DFT results

Crystal & Symmetry & Case & Functional & Remark & Result & experiment \\
\hline
Pb2Ge2STe3 & R3m & +3.6% biaxial strain in the (0001) plane & HLE17 & - & computed E$_g$^dir 1.331 eV & - \\
Hf2VCN2 & Imm2 & - & GGA-PBEsol & not the ground state; doubtful & bulk modulus 269 GPa & - \\
In$_2$Ga$_3$As$_3$Bi$_2$ & R3m, #160 & same cell size and shape as In$_2$Ga$_3$As$_3$Sb$_2$ & r²SCAN & - & density of states N(E) averaged over approximately E$_F$ ± 0.2 eV 0.086 states/eV per atom & - \\
Zr$_2$W$_2$C$_3$ & R$\bar{3}$m, #166 & - & r2SCAN+rVV10 & - & mean atomic volume 12.6 Å^3/atom & - \\
PtTeClF & P$\bar{1}$, #2 & - & rVV10 & - & theoretical density 7.327 g cm⁻³; mean NN distance 2.305 Å; unit-cell parameter a 3.931 Å; cell parameter along the b axis 6.732 Å; lattice constant c 6.767 Å; mean nearest-neighbour distance of Cl 2.501 Å & - \\
NaBeAs & P63/mmc & - & HSE & - & E$_f$ -0.50 eV atom⁻¹ & - \\
MnNi$_7$ & Fm$\bar{3}$m, #225 & under biaxial strain of -2.25% in the (001) plane & MACE-MPA-0 (machine-learned potential) & - & lowest optical phonon frequency at Γ (imaginary shown as negative) 117.4 cm⁻¹ & - \\
GaAlB$_3$N$_5$ & R3m, #160 & P = 5 GPa & GGA-PBEsol & without LO-TO splitting & highest optical phonon frequency at Γ 1235 cm⁻¹ & - \\
Rb$_2$CdF$_2$Br$_2$ & I4/mmm, #139 & same cell size and shape as Rb$_2$CdF$_2$Cl$_2$ & r²SCAN & - & ε$_s$ 5.7 & - \\
PbSn & Pmma & - & TPSS & - & mean atomic volume 39.5 Å^3/atom & - \\
chalcopyrite CuAlSe2 & I-42d & -2% biaxial strain in the (100) plane & r²SCAN & - & mean atomic volume 21.2 Å^3/atom & unstrained CuAlSe2 (I-42d): volume 21.54 Å³/atom (diffraction) \\
indium metal & R$\bar{3}$m, #166 & - & HSE & doubtful: it includes the strain energy of another functional's geometry & energy difference ΔE with respect to the I4/mmm phase 6.13 meV atom⁻¹ & - \\
Ba2BiTaO6 & R-3 & - & r2SCANh & - & computed band-gap energy 3.57 eV & Ba2BiTaO6 (R-3): band gap 3.2 eV (film, 40 nm, optical absorption) \\
stishovite (SiO2) & P42/mnm & - & LDA (VWN) & - & computed E$_g$^dir 5.519 eV & optical gap 8.75 eV (single crystal, 290 K, optical absorption threshold) \\
TlHSe & P$\bar{1}$, #2 & - & DFT-LDA & doubtful: it relaxed to a cell whose proportions differ from the given one's by over 8% & lowest optical phonon frequency at Γ (imaginary shown as negative) 27.60 cm⁻¹ & - \\
CaAu$_2$Se$_2$ & P$\bar{3}$m1, #164 & - & MACE-MPA-0 (machine-learned potential) & - & mean atomic volume 24.6 Å^3/atom & - \\